First-principles data

compound; symmetry; system; functional; volume [Å³/atom]; expt.
Cu₂V₆CO; P4/mmm, #123; -1.5% biaxial strain in the (001) plane; PET-OMAD-S (machine-learned potential); 11.3; -
Au₂MnLa; P4/mmm, #123; -1% biaxial strain in the (001) plane; PET-OMat-S (machine-learned potential); 21.2; -
wurtzite GaP; P63mc; +4.5% biaxial strain in the (11-20) plane; PBEsol; 21.5; unstrained GaP (F-43m): volume = 20.24 Å³/atom (diffraction)
Na₃As; P6₃/mmc, #194; -; PBEsol; 24.8; volume = 25.17 Å³/atom (diffraction)
WTeO₆; P4/mmm, #123; at 3 GPa; PBEsol; 13.5; -
ordered Zr₀.₅Ti₀.₅I₄; C2, #5; -1% biaxial strain in the (100) plane; r²SCAN+D3(BJ); 38.7; -
In₂Zn₃S₆; P3m1, #156; -; PBE+D3(BJ); 21.3; volume = 22.29 Å³/atom (diffraction)
In2SeS; P-6m2; at 1 GPa; PET-MAD-S 1.6+D3(BJ) (machine-learned potential); 26.9; -
SnSi5; I-4m2; -; PBE; 22.7; -
Ga₂NP; Pm, #6; -1% biaxial strain in the (100) plane; PBEsol; 15.2; -
GaSnAs2; R-3m; at 7.5 GPa; PBE; 20.0; -
Cd₂MgSe₃; P3m1, #156; -; LDA; 27.0; -
Ru; -; +0.75% biaxial strain in the (0001) plane; PBEsol; 13.4; unstrained Ru (P63/mmc): volume = 13.57 Å³/atom (diffraction)
MgSiPAs; R3m; -; LDA; 21.9; -
ScAlO3; R3c; -0.8% biaxial strain in the (0001) plane; LDA; 9.4; unstrained ScAlO3 (Pnma): volume = 9.30 Å³/atom (diffraction)
β-AlLiH₄; -; -1% uniaxial strain along [001]; PBEsol; 8.4; unstrained AlLiH4 (P21/c): volume = 11.47 Å³/atom (diffraction)